Formula  Symmetry  Case  Functional  Remark  Result  expt.
RbNH₂SO₃  Cm, monoclinic  -  r2SCAN meta-GGA  -  net magnetization 0.00 μ_B/atom  -
La₂NiH₆  Fm-3m, cubic  -  r2SCAN meta-GGA  -  formation energy per atom -0.54 eV/atom  -
TaPdPt₂  Pmmn, orthorhombic  -  r2SCAN+rVV10  -  density 18.41 g/cc; energy above the convex hull of competing phases -52 meV atom⁻¹; cohesive energy per atom 6.99 eV/atom; N(E_F) 0.40 per eV per atom  -
SrTaF₇  P2₁/m, monoclinic  -  r2SCAN meta-GGA  -  r2SCAN-BTE orientationally averaged lattice thermal conductivity at 300 K in the isotopically pure limit 1.13 W/mK; 4-phonon to total scattering rate ratio for heat-carrying modes (phonon BTE, r2SCAN, 300 K) 21 %  -
Sr₃Pb₅TeBr₁₄  Cm, monoclinic  -  HSE06+D3  -  calculated band gap 2.98 eV  -
Heusler Pd₂HfIn  -  -  r2SCAN meta-GGA  -  flat-surface solar absorptance 44 %; quasi-static Q_LSPR (−ε_1/ε_2) at 633 nm 0.41; reflectance (633 nm) 49 %; visible light transmittance of a film 10 nm thick 49 %; variation of reflectance R with polarisation at 633 nm 0 points; mean imaginary relative permittivity ε″ due to interband transitions in the 800–2500 nm range 32.2  -
Mn₂F₅  P-1, triclinic  temperature: 300  r2SCAN+U  without scattering by spins  largest principal value of the r2SCAN+U BTE lattice thermal conductivity tensor at 300 K 3.18 W/mK; average lattice thermal conductivity of the isotopically pure crystal at 300 K (BTE, r2SCAN+U) 2.06 W/mK; κ_L along a at 300 K (BTE, r2SCAN+U) 2.58 W/mK; b-axis lattice thermal conductivity κ_l at T = 300 K from Boltzmann transport theory at the r²SCAN+U level 2.42 W/mK; c-axis lattice thermal conductivity at 300 K from the Boltzmann transport equation with r2SCAN+U 1.91 W/mK  -
RbCl₃  R-3m, rhombohedral  -  r2SCAN+rVV10  -  density 2.86 g/cc; energy above the convex hull of competing phases 20 meV atom⁻¹; cohesive energy per atom 2.47 eV/atom  -
RhTaO₄  P-42₁m, tetragonal  -  r2SCAN+rVV10  -  density 8.67 g/cc; energy above the convex hull of competing phases -18 meV atom⁻¹; cohesive energy per atom 6.50 eV/atom  -
VMoP₂  P-6m2, hexagonal  -  DFT (PBEsol)  -  cell volume per atom 13.5 Å³ per atom  -
ScNb₂AlC₂  P6₃/mmc, hexagonal  -  r2SCAN meta-GGA  -  formation energy per atom -0.68 eV/atom  -
Cs₂Ni₃S₄  Fddd, orthorhombic  -  r2SCAN meta-GGA  -  cell volume per atom 24.6 Å³ per atom  -
K₂MgPd₂  P4/nmm, tetragonal  wavelength: 633, thickness: 10  DFT (PBEsol)  -  b* component in CIE L*a*b* color space 1; chroma in the L*a*b* color space 6; flat-surface solar absorptance 40 %; visible light transmittance of a film 10 nm thick 63 %; hyperbolic window width ΔE 0.00 eV; variation of reflectance R with polarisation at 633 nm 26 points  -
Mn3SbN  P-4m2  -  r2SCAN, from the Fermi surface  -  average unscreened plasma frequency 2.16 eV  -
Tl₂S  P31m, trigonal  -  r2SCAN+rVV10  -  static dielectric constant ε_0 27.9  -
MgRuB  P6₂22, hexagonal  -  r2SCAN meta-GGA  -  density 5.70 g/cc; cohesive energy per atom 4.92 eV/atom; N(E_F) 0.144 per eV per atom  -
NaLiNb₂O₆  R3, rhombohedral  -  r2SCAN meta-GGA  -  formation energy per atom -2.75 eV/atom  -
BaTaO₂N  Cc, monoclinic  -  HSE06 hybrid DFT  -  calculated band gap 2.47 eV  BaTaO2N (Pm-3m): band gap 1.88 eV (powder, UV-vis diffuse reflectance)
NaInTeSe  I2₁2₁2₁, orthorhombic  -  r2SCAN meta-GGA  -  net magnetization 0.00 μ_B/atom  -
Pd₃Si  R-3c, rhombohedral  -  r2SCAN meta-GGA  -  cell volume per atom 14.4 Å³ per atom  -
Hf2Te3I  P3m1  -  rev-vdW-DF2  -  formation energy per atom -0.77 eV/atom  -
Ba₂Pt₃O₈  R-3m, rhombohedral  temperature: 300, mass of: Ba, mass: 40.0  Boltzmann equation in PET-MAD, on a structure that the potential relaxed and DFT didn't, with Ba's mass set to 40  -  relative coherence contribution to the lattice thermal conductivity at 300 K (BTE, machine-learned potential, mass of one element modified) 2 %; MLP-BTE ratio of four-phonon to total scattering for heat-conducting modes at T = 300 K, with the mass of one atomic species altered 4 %; phonon mean free path at 50% cumulative lattice thermal conductivity at 300 K (BTE, machine-learning potential, one element's mass changed) 60.0 nm  -
Na₃YF₆  R3, rhombohedral  -  r2SCAN, an upper bound  -  energy gain from the polar distortion 8.0 meV atom⁻¹; polarisation reversal barrier 34.3 meV atom⁻¹  -
K₂PbO₃  Cmc2₁, orthorhombic  -  r2SCAN meta-GGA  -  density 4.98 g/cc; energy above the convex hull of competing phases 29 meV atom⁻¹; cohesive energy per atom 3.55 eV/atom  -